Calculated properties

MnIr₂Ga (P4/mmm, no. 123) | DFT-HSE06 (remark: without LO-TO splitting) | highest-frequency Γ mode without LO–TO splitting 276 cm-1
Ti₃Au₂Ga (P4/mmm, no. 123) | DFT-PBEsol | formation enthalpy -0.46 eV per atom
V₂GeN (P6₃/mmc, no. 194) | DFT-PBEsol (remark: without LO-TO splitting) | highest-frequency Γ mode without LO–TO splitting 620 cm-1
chalcopyrite magnesium silicon arsenide | PBEsol0 | mean atomic volume 22.9 Å³ per atom
tantalum pentoxide (Pmmn, no. 59), pressure: 10 GPa | PBE0 | calculated bandgap energy 4.43 eV; vs observed: Ta2O5 (phase not stated) at ambient pressure: band gap 3.9 eV
CuTaN2 (R-3m) | DFT-PBEsol | calculated bandgap energy 0.27 eV; vs observed: band gap 1.5 eV (delafossite, powder, diffuse reflectance)
Ga₄AlN₂P₃ (R3m, no. 160) | rMGGAC | density of states N(E) averaged over approximately EF ± 0.2 eV 0.024 states/eV per atom
Ag2PbTe3 (Imm2) | SOGGA | density of states N(E) averaged over approximately EF ± 0.2 eV 0.377 states/eV per atom
V₅RhGa₂ (P4̄m2, no. 115) | MACE-MPA-0 (machine-learned potential) | mean atomic volume 13.6 Å³ per atom
CdZnSe₂ (R3m, no. 160), +2% (0001) biaxial strain | DFT-r2SCAN | strain-induced change in total energy 5.811 meV per atom | mean biaxial stress (tension positive) 1.875 GPa
Co₃NiCu₈ (P3̄m1, no. 164) | PET-OMat-S (machine-learned potential) | lowest q = 0 optical phonon frequency ν_opt (minus sign if imaginary) 103.2 cm-1
Ti₂Rh (I4/mmm, no. 139), -3% uniaxial strain parallel to [001] | revTPSS | density of states N(E) averaged over approximately EF ± 0.2 eV 0.495 states/eV per atom | mean magnitude of the group velocity on the Fermi surface 3.929 10⁵ m/s | strain-induced change in total energy 9.614 meV per atom | stress along the uniaxial loading direction (positive for tension) -6.080 GPa
Pb₃Sn₃SeS₅ (Cm, no. 8) | DFT-HSE06 | calculated lowest direct band-gap energy E_dir 1.297 eV
NiAs-type AlAs (P63/mmc), -2.4% biaxial strain in the (0001) plane | optB88-vdW (remark: without LO-TO splitting) | highest-frequency Γ mode without LO–TO splitting 309 cm-1; vs observed: unstrained AlAs (zinc blende, F-43m): highest zone-centre phonon 363 cm⁻¹ (Raman)
TiZr3SSe7 (P3m1), +0.5% biaxial strain in the (0001) plane | r2SCAN+D3(BJ) | strain-induced change in total energy 0.531 meV per atom | mean biaxial stress (tension positive) 0.704 GPa
MoTiSi₃C₅ (P3m1, no. 156) | BLYP+SOC | density of states N(E) averaged over approximately EF ± 0.2 eV 0.319 states/eV per atom